Calculated properties

Task: estimate the GGA-PBEsol result for Ta3VCrN5 in R3m.
Answer: formation energy -0.96 eV/atom

Task: estimate the HSE result for FeRh4ZnIn2 in P4/mmm.
Answer: magnetic moment per atom 0.58 Bohr magnetons per atom

Task: estimate the PBEsol+DMFT result for MoVPt2S8 in P2 (constrained to the MoVPt2Se8 lattice).
Answer: largest local d moment surviving at long times in the paramagnet 0.979 Bohr magnetons, largest instantaneous d-shell magnetic moment 1.991 Bohr magnetons and quasiparticle mass enhancement 1.945

Q: What does r2SCAN0 give for andalusite (Al2SiO5)?
A: The optical absorption threshold at 10 per micron is 9.657 eV, the reflectivity R(λ = 589 nm) is 4.622 %, the refractive index n (λ = 589 nm) is 1.548, the imaginary refractive index (589 nm) is 0.000, the refractive index n (λ = 193 nm) is 1.634 and the imaginary refractive index (193 nm) is 0.000.
Measurements on it find a refractive index of 1.638 (andalusite, single crystal, at 589 nm, mean of principal indices).

Q: What does GGA-PBEsol give for Ba4IrO6 in R-3c?
A: The formation energy is -2.28 eV/atom.

Task: estimate the SevenNet-0 (machine-learned potential) result for TiWMn4 in P-3m1.
Answer: average volume per atom 12.6 A^3/atom

Q: What does MACE-MPA-0+D3(BJ) (machine-learned potential) give for CuAgIn2S3Te in Cm?
A: The G_VRH is 14.27 GPa, the E_VRH is 39.46 GPa, the Poisson's ratio (Voigt–Reuss–Hill average) is 0.382, the polycrystalline longitudinal elastic wave velocity vl is 3.770 km s⁻¹, the S-wave velocity of the polycrystalline material is 1.645 km s⁻¹ and the elastic-constant Debye temperature TD is 190.2 K.

Q: What does HSE give for Pu2Rh2In in P4/mbm (+1.6% axial strain in the [100] direction)?
A: The N(E) within ~0.2 eV of EF is 0.446 states/eV per atom, the spin polarization around the Fermi energy is 19.80 % and the highest spin magnetic moment among all atomic sites is 4.693 Bohr magnetons.

Q: What does LAK give for TiPd3Si5 in Imm2?
A: The N(E) within ~0.2 eV of EF is 0.318 states/eV per atom.

Task: estimate the r²SCAN result for D03 Fe3Ga (remark: doubtful).
Answer: formation energy -0.06 eV/atom

Task: estimate the r²SCAN result for Co2In in P63/mmc.
Answer: average volume per atom 14.4 A^3/atom

Task: estimate the SevenNet-l3i5 (machine-learned potential) result for ordered Hf0.5Ti0.5Pt5 in C2/m.
Answer: average volume per atom 15.8 A^3/atom

Task: estimate the r2SCAN+rVV10 result for Ba2Au2Sn in C2/c.
Answer: N(E) within ~0.2 eV of EF 0.254 states/eV per atom

Task: estimate the HSE result for MgCd2HgS4 in P3m1.
Answer: K0 59 GPa

Task: estimate the GGA-PBEsol result for InMgSb in R3m.
Answer: average volume per atom 26.9 A^3/atom

Task: estimate the r²SCAN result for Mn2RhAuSb2 in P-4m2.
Answer: calculated electronic band gap 0.00 eV

Q: What does TASK give for RbNaMnH6 in F-43m?
A: The average electron effective mass is 0.83 mₑ.

Q: What does WC give for Y4PdCu2Zn in R-3m?
A: The N(E) within ~0.2 eV of EF is 0.622 states/eV per atom.

Q: What does GGA-PBEsol give for Pb3CdSeTe3 in Cm?
A: The average volume per atom is 30.5 A^3/atom.

Task: estimate the GGA-PBEsol result for KLuS2 in R-3m.
Answer: calculated electronic band gap 2.10 eV
As measured, it has an optical gap of 4.03 eV (at room temperature, by photoluminescence excitation, on Eu-doped single-crystalline platelets).

Q: What does TM give for ordered CdS0.8Se0.2 in I4/m (-2% axial strain in the [001] direction)?
A: The optical absorption threshold at 10 per micron is 2.685 eV, the reflectivity R(λ = 589 nm) is 30.60 %, the refractive index n (λ = 589 nm) is 3.471, the imaginary refractive index (589 nm) is 0.124, the refractive index n (λ = 193 nm) is 1.569 and the imaginary refractive index (193 nm) is 1.913.

Task: estimate the DD-RSH-CAM result for Y6WO12 in R-3 (at p = 4 GPa).
Answer: calculated lowest direct band-gap energy E_dir 5.534 eV and median energy of optical transitions 11.61 eV

Task: estimate the r²SCAN result for Ti2TaSn in P42/mmc (ε_biax = -1% in the (001) plane).
Answer: calculated electronic band gap 0.00 eV

Q: What does r2SCAN+D3(BJ)-ATM give for C4H20Cl6Ir2O6 in P-1 (remark: doubtful)?
A: The average electron effective mass is 4.01 mₑ.

Q: What does HSE give for Al6N3P2As in Pmm2?
A: The calculated electronic band gap is 0.00 eV.

Task: estimate the r²SCAN result for YbMnSb2 in P4/nmm (AFM ↑↑↓↓) (remark: 4f moments left out).
Answer: N(E) within ~0.4 eV of EF 0.403 states/eV per atom and highest spin magnetic moment among all atomic sites 3.936 Bohr magnetons
In the lab, YbMnSb2 (orthorhombic Pnma) shows an ordered moment of 3.17 μB (single crystal, for Mn, single-crystal neutron diffraction).

Task: estimate the r²SCAN result for MnNiGe in P63/mmc (spins 90° spiral) (remark: doubtful).
Answer: energy difference ΔE with respect to the FM-initialised solution 24.75 meV per Mn atom

Q: What does HSE12s give for Au4Pd4Ge in I4/mmm?
A: The average volume per atom is 16.3 A^3/atom.

Q: What does PBEsol+D3 give for KLiZn3O4 in Cm (remark: doubtful: it includes the strain energy of another functional's geometry)?
A: The formation energy is -1.69 eV/atom.

Task: estimate the r²SCAN result for La3Ni2O6 in I4/mmm (ε_biax = +2.4% in the (001) plane).
Answer: average volume per atom 14.2 A^3/atom
Experiment gives unstrained La3Ni2O6 (I4/mmm) a volume of 13.83 Å³/atom (298 K, diffraction).

Q: What does r2SCAN+D3(BJ) give for H3PO4 in Cm?
A: The formation energy is -1.63 eV/atom.
Measurements on H3PO4 (P21/c) find a formation enthalpy of -1279 kJ/mol (298.15 K).

Task: estimate the HSE result for ordered Cd0.5Hg0.5Se in I-42d.
Answer: average volume per atom 29.3 A^3/atom